Computed values

[PBE0] trigonal Te: calculated energy band gap = 1.7 eV; vs experiment: band gap 0.33 eV